{"compound": "MgGe2O3", "space_group": "Pnma, orthorhombic", "method": "HSE06 hybrid DFT", "theoretical least direct gap [eV]": 2.73}
{"compound": "LaSiTe3", "space_group": "P21/c, monoclinic", "method": "HSE06 hybrid DFT", "theoretical least direct gap [eV]": 2.31}
{"compound": "BaGa2SiSe6", "space_group": "P1, triclinic", "method": "HSE06 hybrid DFT", "theoretical least direct gap [eV]": 3.29, "measured": "BaGa2SiSe6 (alloy, R3): band gap 2.88 eV"}
{"compound": "Sr2Bi2S5", "space_group": "P-3m1, trigonal", "method": "HSE06 hybrid DFT", "theoretical least direct gap [eV]": 1.67}
{"compound": "SmZnPO", "space_group": "R-3m, rhombohedral", "method": "r2SCAN meta-GGA", "remark": "4f levels left out", "theoretical least direct gap [eV]": 1.69}
{"compound": "Ga3AlO6", "space_group": "R-3", "method": "HSE06 hybrid DFT", "theoretical least direct gap [eV]": 5.42, "theoretical band gap with spin-orbit coupling [eV]": 5.28, "measured": "Al0.5Ga1.5O3 (alloy, monoclinic beta, C2/m): band gap 5.15 eV (film, XPS energy loss onset)"}
{"compound": "In2C4As2N2H16Se7", "space_group": "C2/c, monoclinic", "method": "HSE06 hybrid DFT", "theoretical least direct gap [eV]": 3.11}
{"compound": "silicon monoselenide", "space_group": "Cmc21, orthorhombic", "method": "HSE06 hybrid DFT", "theoretical least direct gap [eV]": 1.06}
{"compound": "CaCd4O5", "space_group": "I4/m, tetragonal", "method": "HSE06 hybrid DFT", "theoretical least direct gap [eV]": 2.59}
{"compound": "NbS2Cl2", "space_group": "C2/m, monoclinic", "method": "HSE06 hybrid DFT", "theoretical least direct gap [eV]": 2.40}
{"compound": "spinel CdSc2Se4", "method": "HSE06 hybrid DFT", "theoretical least direct gap [eV]": 1.35}
{"compound": "HgGa4As4Se", "space_group": "R3m, rhombohedral", "method": "r2SCAN meta-GGA", "theoretical least direct gap [eV]": 0.50}